Computed values

As measured, unstrained ScVO4 (I41/amd) has a volume of 11.79 Å³/atom (296 K, diffraction). At the r2SCAN level, zircon-type scandium vanadate (-3% biaxial strain in the (110) plane) shows a mean atomic volume of 11.5 A^3/atom. At the r2SCAN level, Rb3NiO2 (P42/mnm) (spins ferromagnetic) shows a net magnetization of 0.17 μB per atom.